Simulation summary

We ran PBEsol on Gd3NiAg2 (P4/mmm) and found that its net magnetization is 3.6 μ_B/atom.

We ran HSE06 on CoB (I41/amd) and found that its calculated VBM–CBM gap is 0.0 eV. As measured, CoB (Pnma) has a band gap of 0 eV (a metal, no gap).

We ran PBEsol on Sc3InO6 (R-3) and found that its arithmetic mean of the Voigt and Reuss shear moduli is 71.20 GPa, its E_Hill is 187.9 GPa, its elastic stiffness constant C11 is 272.0 GPa, its elastic stiffness constant C12 is 110.6 GPa and its elastic stiffness constant C13 is 136.4 GPa.

We ran AM05+SOC on PtRu3 (Pm-3m) and found that its mean atomic volume is 14 A^3/atom.

We ran HISS on CsRb2ReO4 (I-4) and found that its mean atomic volume is 22 A^3/atom.

We ran PET-OMAD-S (machine-learned potential) on Mg6Ga2N (Fm-3m) and found that its polycrystalline P-wave velocity is 5.549 km/s, its transverse sound velocity v_t of the polycrystalline aggregate is 3.169 km/s and its θ_D^el is 403.0 K.

When GeTiO3 (R-3) is calculated with HISS, the calculated minimum direct band gap is 3.058 eV.

When Li2PdSb (F-43m) is calculated with LDA (VWN), the calculated VBM–CBM gap is 0.0 eV.

We ran PET-MAD-S 1.6 (machine-learned potential) on Zr3Ti6CN2 (C2/m) (+2.4% biaxial strain in the (001) plane) and found that its lowest zone-centre optic mode frequency (negative when imaginary) is 126.4 cm^-1.

When Pb2HgSn3Se6 (C2/m) is calculated with r2SCAN (remark: doubtful: the gap is so narrow that the bands may be inverted), the harmonic average of the effective mass of holes over crystal directions is 0.335 mₑ.

When Na2TaBiO6 (R3) (+1.6% biaxial strain in the (10-10) plane) is calculated with HSE06, the calculated minimum direct band gap is 2.779 eV.

When Al3GaC2O2 (Fmm2) (-0.8% uniaxial strain along [010]) is calculated with r2SCAN, the unit-cell parameter a is 6.552 Å, the unit cell dimension b is 6.574 Å, the c-axis length is 8.452 Å, the density ρ is 3.771 g/cm³, the mean nearest-neighbour distance is 1.912 Å and the distance from gallium to the closest atom in its first coordination shell is 1.905 Å.

When alpha-ThSi2-type lanthanum digermanide (+1% uniaxial strain along [001]) is calculated with r2SCAN, the lowest zone-centre optic mode frequency (negative when imaginary) is 59.18 cm^-1.

We ran PBEsol+DMFT on Heusler VNi2Al and found that its largest lasting magnetic moment of any d shell in the paramagnetic regime is 0.493 μB, its largest equal-time local magnetic moment of any d shell is 1.953 μB and its quasiparticle mass enhancement is 1.464.

When Ba2LaNbO6 (C2/m) (-1% uniaxial strain along [010]) is calculated with r2SCAN, the total (electronic + ionic) dielectric constant is 45. Experiment gives unstrained Ba2LaNbO6 (C2/m) a static permittivity of 45 (Hakki-Coleman resonator).

When YInN2 (I41/amd) is calculated with PBEsol, the lowest zone-centre optic mode frequency (negative when imaginary) is 119.2 cm^-1, the ⟨ε_∞⟩ is 9.383, the α_V/3 (300 K) is 9.920 ppm/K, the α_⊥c(300 K) is 11.37 ppm/K, the c-axis coefficient of thermal expansion (CTE) at room temperature is 7.019 ppm/K and the mean Gruneisen parameter ⟨γ⟩ (300 K) is 1.936.

When germanium selenide (R-3m) is calculated with LDA, the mean atomic volume is 22 A^3/atom. As measured, GeSe (Pnma) has a volume of 22.57 Å³/atom (diffraction).

We ran HSE06 on LuAuTe2 (R-3m) (on the lattice of ScAuTe2) and found that its calculated VBM–CBM gap is 1.2 eV.

We ran PBEsol on CaZnAg4 (F-43m) and found that its DOS within ~0.2 eV of E_F is 0.516 states/eV per atom, its arithmetic mean of the Voigt and Reuss shear moduli is 18.31 GPa, its E_Hill is 51.01 GPa, its elastic stiffness constant C11 is 100.7 GPa, its elastic stiffness constant C12 is 68.74 GPa and its elastic stiffness constant C44 is 20.06 GPa.

We ran PBEsol on La2PtSe (R-3m) and found that its E_form is -1.5 eV per atom.

When Sc4AsSbBi2 (P2/m) is calculated with rev-vdW-DF2, the calculated VBM–CBM gap is 0.0 eV.

When ZnRh2Pt (I4/mmm) is calculated with r²SCAN+SOC, the mean atomic volume is 14 A^3/atom.

We ran r2SCAN on monoclinic Cu2SiS3 (+1.2% uniaxial strain along [001]) and found that its total energy per atom referenced to zero strain is 0.841 meV atom⁻¹ and its σ_uniaxial (tensile > 0) is 1.293 GPa.

We ran PBEsol on Pb4CdSTe4 (R-3m) (at 4 GPa) (remark: without LO-TO splitting) and found that its maximum zone-center phonon frequency (no LO-TO splitting) is 203 cm^-1.

When tricalcium silicate (P-43m) is calculated with PBEsol (remark: doubtful), the harmonic average of the effective mass of holes over crystal directions is 2.276 mₑ.

When Cd5HgSSe5 (R3) is calculated with HSE06 (remark: without LO-TO splitting), the maximum zone-center phonon frequency (no LO-TO splitting) is 257 cm^-1.

We ran r2SCAN on tantalum pentoxide (Pmmn) (-1% biaxial strain in the (001) plane) and found that its lowest zone-centre optic mode frequency (negative when imaginary) is 25.22 cm^-1, its average κ_L at room temperature is 10.87 W/m-K and its isotopically pure lattice thermal conductivity κ_pure at room temperature, averaged over x, y and z is 10.88 W/m-K. As measured, Ta2O5 (phase not stated) has a thermal conductivity of 0.2 W/(m K) (thin film coating, photothermal displacement).

We ran MACE-MPA-0 (machine-learned potential) on Rb3GaP2O8 (C2/m) and found that its K_0 is 61 GPa.

We ran PBEsol on HfZr5C3N3 (P3m1) (remark: without LO-TO splitting) and found that its maximum zone-center phonon frequency (no LO-TO splitting) is 678 cm^-1.

When vacancy-ordered double perovskite rubidium hexachlorostannate (-2% uniaxial strain along [001]) is calculated with r2SCAN, the density ρ is 3.184 g/cm³, the mean nearest-neighbour distance is 2.697 Å, the distance from tin to the closest atom in its first coordination shell is 2.440 Å, the largest Sn–ligand distance in the first coordination shell is 2.451 Å and the mean ε_trans is 0.691 %.

When CsKPdH2 (I4mm) is calculated with PBEsol, the effective mass of electrons is 0.36 mₑ.

We ran vdW-DF2 on HgInI (F-43m) and found that its mean atomic volume is 48 A^3/atom.